First-principles data

[HSE06+D3] ClF2In in Cmcm: E_form = -2.17 eV atom⁻¹
[DFT (r2SCAN)] TaMnGa4Al2 in P-4m2: E_form = -0.19 eV atom⁻¹
[DFT-PBEsol] Al3Be2Mg3Mn in P-62m: E_form = 0.18 eV atom⁻¹
[DFT (r2SCAN)] L21 Ni2SnZr: E_form = -0.49 eV atom⁻¹
[DFT (r2SCAN)] As2H4O8Zn in I-42d: E_form = -1.23 eV atom⁻¹
[DFT (r2SCAN)] Heusler Co2HfSn: E_form = -0.40 eV atom⁻¹
[r2SCAN+U] Fe2MnO24P6Sb2 in R-3: E_form = -2.21 eV atom⁻¹
[hybrid DFT (HSE06)] magnesium bismuthate in P-31m: E_form = -1.03 eV atom⁻¹
[DFT (r2SCAN)] Co2MnPt3 in Cmmm: E_form = -0.33 eV atom⁻¹
[DFT (r2SCAN)] Zr8CTe6 in C2/m, no spin: E_form = -0.93 eV atom⁻¹
[DFT (r2SCAN)] Ca2GeP4Sn3 in C2/m: E_form = -0.56 eV atom⁻¹
[DFT (r2SCAN)] Mg5Rh4Hg2 in R-3m: E_form = -0.38 eV atom⁻¹
[DFT (r2SCAN)] dirubidium peroxide in P-62m: E_form = -1.09 eV atom⁻¹ [experimental value: Rb2O2 (Immm): formation enthalpy -472 kJ/mol (298 K)]
[r2SCAN+D4] GeLuSe3 in P21/c: E_form = -1.07 eV atom⁻¹
[r2SCAN+rVV10] As4Ge2Sn in I-4: E_form = -0.02 eV atom⁻¹
[revTPSS] Br5Cu2Ru in Cm: E_form = -0.17 eV atom⁻¹
[r2SCAN+U] tetragonal WO3 in P4/ncc: E_form = -2.20 eV atom⁻¹ [experimental value: WO3 (P21/c): formation enthalpy -200.84 kcal/mol, or -2.1773 eV/atom (298 K, yellow form)]
[hybrid DFT (HSE06)] ordered Ga0.5Al0.5As in Pna21: E_form = -0.52 eV atom⁻¹
[r2SCAN+rVV10] AgAl5S8 in R-3m: E_form = -1.16 eV atom⁻¹
[rev-vdW-DF2] Cu2Te3 in C2/m: E_form = 0.00 eV atom⁻¹
[BEEF-vdW] Ni2Tm2Zr in P-1: E_form = -0.37 eV atom⁻¹
[DFT (r2SCAN)] 4H-GaSb in P63mc: E_form = -0.23 eV atom⁻¹ [experimental value: GaSb (F-43m): formation enthalpy -41.9 kJ/mol]
[DFT (r2SCAN)] O6PtV2 in C2/c: E_form = -2.02 eV atom⁻¹
[r2SCAN+rVV10] Br2Cl14CsMg5Rb5 in I4mm, spin-unpolarized: E_form = -2.24 eV atom⁻¹
[DFT (r2SCAN)] CsO8Ti5 in Pm: E_form = -3.00 eV atom⁻¹
[r2SCAN+rVV10] Be3Te4Zn in R3m: E_form = -0.46 eV atom⁻¹
[DFT (r2SCAN)] ScTiC in Pmmn: E_form = -0.67 eV atom⁻¹
[DFT (r2SCAN)] Ba2HgO3 in Immm: E_form = -2.00 eV atom⁻¹
[DFT (r2SCAN)] Au3K2Te3 in P-62m: E_form = -0.55 eV atom⁻¹
[r2SCAN+rVV10] BaLa2Sn2Se in Pmmn: E_form = -1.41 eV atom⁻¹
[r2SCAN+rVV10] AsIZn2 in I-42d: E_form = -0.38 eV atom⁻¹
[DFT (r2SCAN)] Ba5Nb2O9(O2) in Cmcm: E_form = -2.97 eV atom⁻¹